Calculated properties

compound & symmetry & case & theory & remark & result & experiment \\
\hline
orthorhombic Al₂ScLaO₆ & Imm2, No. 44 & (001) in-plane biaxial strain of +0.8% & MACE-MPA-0 (machine-learned potential) & - & mean atomic volume 11 Å³ per atom & - \\
monoclinic TlKO & C2/m, No. 12 & ε_[100] = +1.6%, uniaxial & GLLB-SC & - & CBM effective mass 0.50 m0 & - \\
Cr2TaNbC4 & R3m & R3m order with 20% unlike pairs & DFT-PBEsol & - & calculated bandgap 0.0 eV & - \\
monoclinic C₃₈H₂₂ & P2₁/c, No. 14 & - & rVV10 & doubtful: the cell isn't fully relaxed & directional harmonic mean hole mass ⟨1/mh*⟩⁻¹ 2.912 m0 & - \\
orthorhombic AuS₂Cl & C222₁, No. 20 & ε_[100] = +1%, uniaxial & r2SCAN+D3(BJ) & doubtful: two programs disagree under rev-vdW-DF2 & CBM effective mass 0.82 m0 & - \\
hexagonal AgY₂ & P6̄2m, No. 189 & under 1 GPa pressure & LAK & - & calculated bandgap 0.0 eV & - \\
LiNbO3-type MnTiO₃ & - & - & CHGNet 0.3.0 (machine-learned potential) & not the ground state & mean atomic volume 11 Å³ per atom & MnTiO3 (R-3): volume = 10.89 Å³/atom (diffraction) \\
pyrite-type GeN₂ & Pa3̄, No. 205 & ε_[111] = -1%, uniaxial & DFT (r2SCAN) & - & median ħω of optical transitions 8.829 eV; E_strained − E_unstrained 1.735 meV atom⁻¹; σ_uniaxial (tensile > 0) -6.342 GPa & - \\
AuAgGe4P4 & P2/c & - & optPBE-vdW & - & calculated bandgap 0.0 eV & - \\
monoclinic Pt₃Se₄Te₂ & Cm, No. 8 & under 1.5 GPa pressure & HSE06+D3(BJ) & - & density of states within about 0.2 eV of the Fermi energy 0.199 states/eV per atom & - \\
Mg6PbO8 & Fm-3m & - & DFT (LDA) & - & CBM effective mass 0.35 m0 & - \\
Li2SrGeS3Se & Cm & - & DFT (r2SCAN) & - & CBM effective mass 0.43 m0 & - \\
Ag2CdSiSSe3 & Cm & - & DFT (r2SCAN) & without LO-TO splitting & ω_max(Γ) 472 cm-1 & - \\
cubic RuY & Pm3̄m, No. 221 & - & DFT-PBEsol & - & formation energy from the elements -0.2 eV/atom & - \\
triclinic C₁₈H₁₆Cl₂N₄Pd & P1̄, No. 2 & under 0.5 GPa pressure & EV93 & - & calculated bandgap 2.6 eV & - \\
V3Ir2 & P4/mmm & - & SOGGA11 & - & formation energy from the elements -0.4 eV/atom & - \\
orthorhombic Fe₃Mn & Pmma, No. 51 & - & DFT-PBEsol & - & maximum first-shell Mn–neighbour separation r_max 2.815 Å & - \\
cubic Al₂NiPt & Fm3̄m, No. 225 & - & HSE03 & - & density of states within about 0.2 eV of the Fermi energy 0.289 states/eV per atom; average Fermi velocity 10.47 10⁵ m/s & - \\
tetragonal AlTaNi₂ & P4/mmm, No. 123 & - & mBEEF & - & calculated bandgap 0.0 eV & AlTaNi2 (Heusler, Fm-3m): band gap = 0 eV (a metal, no gap) \\
LaNi2C4 & I41/amd & - & DFT (r2SCAN) & - & density 6.411 g cm⁻³; average nearest-neighbor distance 1.916 Å; a-axis length 5.031 Å; lattice constant c 12.46 Å; mean distance between the carbon site and the 2 closest atoms 1.651 Å & - \\
orthorhombic copper germanate & - & [001]–[100] shear strain: +4.5% & PBEsol+DMFT & - & calculated bandgap 3.4 eV & unstrained CuGeO3 (orthorhombic chain germanate, Pmma): band gap = 3.5 eV (optical absorption) \\
tetragonal Cu₂BaO₂ & I4₁/amd, No. 141 & (001) plane strained biaxially by +3%, remaining dimensions unchanged & optB86b-vdW & - & calculated min. direct gap 1.371 eV & - \\
tetragonal AuCoTi₆ & I4/mmm, No. 139 & - & r2SCAN+rVV10 & - & formation energy from the elements -0.1 eV/atom & - \\
monoclinic HfAlLaO₅ & C2/c, No. 15 & - & DD-r2SCANH & - & energy at which optical absorption first reaches 10 per micrometre 7.250 eV; power reflection coefficient at 589 nm 9.122 %; refractive index at 589 nm 1.865; optical extinction coefficient at a wavelength of 589 nm 0.000; refractive index at 193 nm 2.205; optical extinction coefficient at a wavelength of 193 nm 0.005 & - \\